At the HSEsol level, TaNbO5 in Immm shows a computed largest spacing between adjacent energy levels near the Fermi level of 3.118 eV and a computed HOMO-LUMO energy gap ΔEHL of 3.118 eV.

Experimentally, W0.75Mo0.25S2 (alloy, P63/mmc) has an optical gap of 1.9 eV (1 layer, reflectance contrast at room temperature). At the DFT-PBE level, ordered W₀.₇₅Mo₀.₂₅S₂ in No. 187 shows a computed largest spacing between adjacent energy levels near the Fermi level of 0.822 eV and a computed HOMO-LUMO energy gap ΔEHL of 0.822 eV.

According to DFT-HSE06, Sn3S5Se in P3m1 has a computed largest spacing between adjacent energy levels near the Fermi level of 1.483 eV and a computed HOMO-LUMO energy gap ΔEHL of 1.483 eV.

At the DFT-HSE06 level, ordered InTe₀.₅Se₀.₅ in No. 186 shows a computed largest spacing between adjacent energy levels near the Fermi level of 0.913 eV and a computed HOMO-LUMO energy gap ΔEHL of 0.913 eV.

According to DFT-r2SCAN, O substituting for N (next to 1 Ge and 2 Si) in GeSi5N8 in I-4 (1 in 16) has a computed largest spacing between adjacent energy levels near the Fermi level of 1.729 eV and a computed HOMO-LUMO energy gap ΔEHL of 0.767 eV.

At the HSEsol level, a neutral Lu self-interstitial (Luᵢ) in LuO₇ScSi₂ in No. 5 (33-atom supercell) shows a computed largest spacing between adjacent energy levels near the Fermi level of 4.638 eV, a computed HOMO-LUMO energy gap ΔEHL of 0.864 eV, a net spin magnetisation per cell of 1 μB and a maximum local spin moment of 0.189 μB.

According to DFT-r2SCAN, a neutral S monovacancy (V_S) (next to 2 Hf and 1 Sn) in a sheet of Hf₃S₆Se₂Sn (36-atom supercell) has a computed largest spacing between adjacent energy levels near the Fermi level of 0.733 eV and a computed HOMO-LUMO energy gap ΔEHL of 0.733 eV.

According to DFT (LDA), a neutral P monovacancy (V_P) (next to 1 Al, 1 Ga and 2 In) in AlAsGaIn₂P₃ in No. 38 (32-atom supercell) has a computed largest spacing between adjacent energy levels near the Fermi level of 0.435 eV and a computed HOMO-LUMO energy gap ΔEHL of 0.000 eV.